According to r²SCAN+U, Na2ZnO2 (space group Ibam) has a volume of 13.1 Å³/atom. Experiment gives RbHgF3 (Pm-3m) a volume of 17.86 Å³/atom (diffraction). At the r²SCAN level, RbHgF3 (space group P4/mmm) shows a volume of 17.6 Å³/atom. At the r²SCAN level, Lu2BeO4 (space group Pnma, #62) shows a volume of 12.3 Å³/atom. According to r²SCAN, CaAlSi (space group C2/m, #12) has a volume of 23.6 Å³/atom. According to r²SCAN+rVV10, BaMn2F8 (space group P-1, #2) has a volume of 14.4 Å³/atom. According to r²SCAN, LiCa2Ga (space group Fm-3m, #225) has a volume of 26.1 Å³/atom. According to r²SCAN+U, NaFe5O8 (space group P4332) has a volume of 10.8 Å³/atom. At the r²SCAN level, U2RuSi3 (space group P6/mmm, #191) shows a volume of 19.0 Å³/atom. At the r²SCAN+D4 level, CN2S2Cl2 (space group P2/c, #13) shows a volume of 19.3 Å³/atom. At the r²SCAN+U level, AgMn(SO4)2 (space group C2/m, #12) shows a volume of 12.8 Å³/atom. At the r²SCAN level, CsKU2Si4O14 (space group Amm2, #38) shows a volume of 16.7 Å³/atom. At the r²SCAN level, AcIn3 (space group P63/mmc, #194) shows a volume of 29.2 Å³/atom. At the r²SCAN+U level, Tl2Mn(PO4)2(OH)2 (space group P21/c) shows a volume of 12.1 Å³/atom. According to GGA-PBEsol, Fe2TaIn (space group Fm-3m) has a volume of 13.8 Å³/atom. According to GGA-PBE, YCuIn (space group P-62m, #189) has a volume of 21.3 Å³/atom. At the r²SCAN level, Zr2NiAs2 (space group P63/mmc, #194) shows a volume of 17.5 Å³/atom. At the r²SCAN level, ZrCu2P2 (space group P-3m1, #164) shows a volume of 15.4 Å³/atom. Experiment gives SrMnO3 (P63/mmc) a volume of 11.64 Å³/atom (diffraction). At the r²SCAN+U level, strontium manganese trioxide (space group R-3m, #166) shows a volume of 13.8 Å³/atom. According to r²SCAN+U, Li3Co3Te2O12 (space group P-1, #2) has a volume of 9.7 Å³/atom. In experiments on RbAuTe (Pmma), the volume is 36.20 Å³/atom (diffraction). At the r²SCAN level, RbAuTe (space group Pmma) shows a volume of 37.1 Å³/atom. Experiment gives RbVF3 (Pm-3m) a volume of 14.63 Å³/atom (diffraction). At the r²SCAN+U level, RbVF3 (space group Fd-3m, #227) shows a volume of 16.6 Å³/atom. At the r²SCAN+rVV10 level, NaLuO2 (space group I41/amd, #141) shows a volume of 12.5 Å³/atom. At the r²SCAN level, MnCl2 (space group I-42d) shows a volume of 27.7 Å³/atom. At the HSEsol level, Tl2PbBr6 (space group Fm-3m, #225) shows a volume of 32.1 Å³/atom.